DFT results

| Crystal | Symmetry | Case | Theory | Remark | Theoretical E_gap [eV] | lab value |
|---|---|---|---|---|---|---|
| CuIn2 | P-3m1, No. 164 | under 2 GPa | PBE+D3(BJ) | - | 0.00 | - |
| Na3BN2 | P21/c, No. 14 | +0.8% equibiaxial strain in (100) | rev-vdW-DF2 | - | 1.65 | - |
| Al4P3As | R3m, No. 160 | - | GW (G₀W₀@PBEsol) | - | 2.04 | - |
| Ba2TiSnO6 | P4/mmm, No. 123 | ε_[001] = +1%, uniaxial | rev-vdW-DF2 | - | 2.06 | - |
| La2TiCoS6 | Fm-3m | - | HSE06 | - | 0.00 | - |
| Sn2Ge3Si3 | Pm, No. 6 | +2.4% equibiaxial strain in (001) | PBEsol | - | 0.00 | - |
| antifluorite potassium telluride | - | - | HSE06@PBE | - | 2.85 | - |
| Ti2Fe3Ga | P63/mmc, No. 194 | - | revTPSS | doubtful | 0.00 | - |
| orthorhombic germanium monosulfide | - | +2% [001] uniaxial strain, lateral dimensions fixed | GLLB-SC | - | 2.13 | unstrained GeS (Pnma): band gap = 1.77 eV (298 K) |
| zinc-blende boron arsenide | - | +1% equibiaxial strain in (001) | GFN1-xTB (tight binding) | - | 1.11 | unstrained BAs (cubic (zinc blende), F-43m): band gap = 1.82 eV (single crystal, 300 K, UV-visible absorption) |
| Al2ZrO5 | Cmcm, No. 63 | - | HSE03 | - | 6.20 | - |
| IrRh2Sn | I4/mmm, No. 139 | +3.6% [001] uniaxial strain, lateral dimensions fixed | r2SCAN | - | 0.00 | - |
| Bi2S3 | - | sheet | PBE | - | 1.10 | - |
| dihafnium nitride | P42/mnm, No. 136 | +3.6% equibiaxial strain in (001) | r2SCAN | - | 0.00 | - |
| Li2SnWO6 | R3, No. 146 | - | HSEsol | - | 3.90 | - |
| Sn3PtS8 | - | two-dimensional structure | r2SCAN | - | 1.78 | - |
| In3GaTe2Se2 | F222, No. 22 | ε_[001] = -2%, uniaxial | WC | - | 0.00 | - |
| CdSnAsBi | R3m, No. 160 | in the unit cell of CdSnSbBi | PBEsol | - | 0.00 | - |
| InAl4BN6 | P3m1 | - | HSE06@PBE | - | 2.62 | - |
| HfZr3O8 | P-4m2, No. 115 | - | PBE0@PBE | - | 6.89 | - |
| VCoSi | F-43m | - | HSE06 | - | 1.43 | - |
| Ga2SeS | P-6m2 | - | GW (G₀W₀@PBEsol) | - | 1.92 | - |
| CdZn5S6 | P3m1 | - | HSE06@PBE | - | 2.64 | - |
| AlGaPAs | Pmc21 | at 0.5 GPa | SCAN | - | 1.37 | - |